{"compound": "W3VC4", "space_group": "Pmm2", "method": "LAK", "DOS within ~0.2 eV of EF [states/eV per atom]": 0.404}
{"compound": "rock-salt InN", "system": "+6.75% shear, axes [110] and [001]", "observed": "unstrained InN (wurtzite, P63mc): band gap = 0.7 eV (298 K, approximate)", "method": "r²SCAN+D3(BJ)", "calculated energy band gap [eV]": 0.26}
{"compound": "CaSnSe2", "space_group": "P4/mmm", "method": "rVV10", "max. Γ phonon freq. (computed cell) [1/cm]": 171.1}
{"compound": "CuInS2", "space_group": "Pmn21", "observed": "CuInS2 (I-42d): formation enthalpy = -221.7 kJ/mol", "method": "LDA", "remark": "doubtful: it includes the strain energy of another functional's geometry", "formation energy from the elements [eV per atom]": -0.52}
{"compound": "Li2O", "space_group": "Fm-3m", "system": "+6.75% shear strain between [001] and [110]", "method": "OFR2", "ΔE vs. the undeformed cell [meV/atom]": 7.572, "tangential stress [GPa]": 4.949}
{"compound": "SrFeCoSi2", "space_group": "I-4m2", "system": "(001) plane strained biaxially by +1.5%", "method": "HSE06", "remark": "without LO-TO splitting", "highest Γ-point phonon frequency [1/cm]": 414}
{"compound": "Ti2SiGe", "space_group": "Pmmm", "method": "r2SCAN", "remark": "without LO-TO splitting", "highest Γ-point phonon frequency [1/cm]": 370}
{"compound": "Pb4CGe3", "space_group": "P-4m2", "system": "(001) plane strained biaxially by +1.5%", "method": "LAK", "DOS within ~0.2 eV of EF [states/eV per atom]": 0.230}
{"compound": "Mo3RhPt2", "space_group": "P4/mmm", "system": "fixed Ta3RhPt2 cell", "method": "PBEsol+SOC", "DOS within ~0.2 eV of EF [states/eV per atom]": 0.927}
{"compound": "YAl2N3", "space_group": "Cmc21", "method": "HISS", "calculated minimum direct band gap [eV]": 4.155}
{"compound": "MgTiCuZn", "space_group": "F-43m", "system": "+3% biaxial strain in the (110) plane, other dimensions held", "method": "PBEsol", "remark": "without LO-TO splitting", "highest Γ-point phonon frequency [1/cm]": 278}
{"compound": "Hf4AsSnN2", "space_group": "P-6m2", "method": "PET-OMat-S (machine-learned potential)", "remark": "without LO-TO splitting", "highest Γ-point phonon frequency [1/cm]": 479}